Calculated properties

HSE06 hybrid DFT run on tetragonal Mg5LaY2 (100) (I4/mmm, No. 139), 5.3 Å film finished: calculated band gap = 0.00 eV
HSE06 hybrid DFT run on hexagonal KYO2 (11-20) (P63/mmc, No. 194), 5.1 Å film finished: calculated band gap = 2.73 eV
HSE06 hybrid DFT run on Te (Pm-3m), (311) surface, 10.5 Å film finished: calculated band gap = 0.00 eV; vs experimental value: bulk Te (trigonal, P3121): band gap 0.32 eV (quoted from earlier literature)
HSE06 hybrid DFT run on orthorhombic Ni8ZnSi2 (010) (Immm, No. 71), 9.3 Å film finished: calculated band gap = 0.00 eV
DFT (PBEsol) run on In8Al (I4/mmm), (100) surface, 5.1 Å film finished: calculated band gap = 0.00 eV
HSE06 hybrid DFT run on monoclinic Al4N3P (Pm, No. 6) finished: calculated band gap = 1.54 eV
DFT (PBEsol) run on orthorhombic Ta2V2N3 (Fmmm, No. 69) finished: calculated band gap = 0.00 eV
DFT (PBEsol) run on orthorhombic CaTiN2 (100) (Pmmn, No. 59), 3.6 Å film finished: calculated band gap = 1.84 eV
HSE06 hybrid DFT run on HfZrAg (I4mm), (110) surface, 4.5 Å film finished: calculated band gap = 0.00 eV
HSE12s run on tetragonal CaFe2Si2 (101) (I4/mmm, No. 139), 10.8 Å film finished: calculated band gap = 0.00 eV
HSE03 run on tetragonal Ca2PtAu (110) (P4/mmm, No. 123), 12.4 Å film finished: calculated band gap = 0.00 eV
HSE06 hybrid DFT run on rhombohedral Cs4ZnAs2 (11-20) (R-3m, No. 166), 6.2 Å film finished: calculated band gap = 0.91 eV